formula, symmetry, method, mean atomic volume [Å³/atom], experimental value
LiAlSnSe4, I-4, HSEsol, 25.9, -
CuCrVSe4, Imma, r2SCAN+rVV10, 19.7, -
Sr2La2O5, No. 166, DFT-r2SCAN, 17.0, -
K3SrF5, No. 14, DFT-r2SCAN, 18.0, -
ZrTi2Cu, No. 63, DFT-r2SCAN, 17.4, -
Ca4MgAgSi2, No. 140, DFT-r2SCAN, 24.3, -
LaAlSi2, No. 187, DFT-r2SCAN, 23.1, LaAlSi2 (P-3m1): volume = 21.80 Å³/atom (diffraction)
NiTi2NbN5, Cm, DFT-r2SCAN, 11.3, -
AlSi6, P-3m1, DFT-r2SCAN, 20.2, -
Al2Ge, No. 51, DFT-r2SCAN, 18.3, -
Ni3Ga2As, Pnma, DFT-PBEsol, 13.1, -
Hf6Zr2C, Pmn21, DFT-r2SCAN, 20.7, -
V6InSn, No. 38, DFT-r2SCAN, 15.7, -
Mg4SnB2, No. 160, DFT-r2SCAN, 16.7, -
PtAlNbO6, No. 60, DFT-r2SCAN, 10.3, -
In3N, P63/mcm, DFT-r2SCAN, 20.7, -
LiSi2N3, No. 60, DFT-HSE06, 9.7, -
Y3O3TeCl, No. 129, r2SCAN+rVV10, 18.1, -
Sc2Ge2Te5, R-3m, r2SCAN+rVV10, 29.6, -
FeScSb2O6, Pcc2, r2SCAN+U+rVV10, 13.8, -
LuMoO4F, No. 14, DFT-HSE06, 13.6, -
ZnNi2ZrO5, No. 143, r2SCAN+U, 10.7, -
Fe4Rh3Ir9, No. 123, DFT-r2SCAN, 13.7, -
iron monoxide, No. 12, DFT-r2SCAN, 9.6, "FeO (R-3m): volume = 10.05 Å³/atom (10 K, diffraction)"